With r2SCAN, we obtain for RuTiAl (I4mm) an atomic volume of 14.7 A^3/atom.
Calculations on CsRbH2Se2 (No. 6) with PBEsol yield an atomic volume of 30.5 A^3/atom.
With MS1, we obtain for molybdenum dinitride (MoN2) (No. 187) an atomic volume of 9.5 A^3/atom.
With SCAN+rVV10, we obtain for Li2BaS2 (No. 139) an atomic volume of 20.0 A^3/atom.
Calculations on InSbS4 (No. 10) (-0.5% uniaxial strain along [010]) with HSE06+D3 yield an atomic volume of 23.3 A^3/atom.
Calculations on Sr3Ca3SnS8 (No. 166) (-1.5% uniaxial strain along [11-20]) with r2SCAN yield an atomic volume of 26.1 A^3/atom.
With vdW-DF-cx, we obtain for ZnAlBO4 (No. 82) an atomic volume of 10.2 A^3/atom.
Calculations on K2Li2SeTe (No. 99) with r2SCAN+D3(BJ) yield an atomic volume of 26.4 A^3/atom.
With MACE-MPA-0 (machine-learned potential), we obtain for Zr2TaCN (No. 5) an atomic volume of 14.1 A^3/atom.
Calculations on Ag2PtCuAl2 (No. 5) with HSE03+SOC (remark: doubtful: the cells may differ in a second way, such as a distortion that only some of them made, so their differences needn't come from the stated change) yield an atomic volume of 15.6 A^3/atom.
With MS-B86bl, we obtain for Mg2ZnS2Se (No. 36) (remark: doubtful: the cell isn't fully relaxed) an atomic volume of 23.4 A^3/atom.
Calculations on Cs2PbF6 (No. 164) (at 6 GPa) with HSE06 yield an atomic volume of 17.3 A^3/atom.
Calculations on Cu2GeS2Te (No. 8) with SG4 yield an atomic volume of 20.3 A^3/atom.
With PET-OMat-S (machine-learned potential), we obtain for Y2B (No. 166) an atomic volume of 25.9 A^3/atom.
With PET-MAD-S 1.6 (machine-learned potential), we obtain for Lu3C2 (No. 164) an atomic volume of 18.4 A^3/atom.
With r2SCAN, we obtain for NiCuSb2 (P-3m1) (+2% biaxial strain in the (11-20) plane) an atomic volume of 18.7 A^3/atom. Experiment gives unstrained NiCuSb2 (P-3m1) a volume of 18.26 Å³/atom (diffraction).
With r2SCAN, we obtain for InGa3AsP3 (R3m) an atomic volume of 22.2 A^3/atom.
Calculations on diindium selenide (In2Se) (No. 164) with HSE06 yield an atomic volume of 28.1 A^3/atom.
Calculations on LiSrAs (P4/nmm) with HSE06 yield an atomic volume of 23.3 A^3/atom. In the lab, LiSrAs (Pnma) shows a volume of 23.13 Å³/atom (295 K, diffraction).
With MACE-MPA-0 (machine-learned potential), we obtain for ScHf3Nb2 (No. 189) an atomic volume of 20.9 A^3/atom.
With HSE06, we obtain for AuBC4N4 (No. 215) an atomic volume of 18.6 A^3/atom.
With PBEsol, we obtain for Cs2MnF5 (No. 123) an atomic volume of 21.2 A^3/atom.
With PBEsol, we obtain for In4BSb5 (No. 160) an atomic volume of 31.2 A^3/atom.
With PBEsol, we obtain for chalcopyrite CuBSe2 (I-42d) (-3% uniaxial strain along [001]) an atomic volume of 16.5 A^3/atom.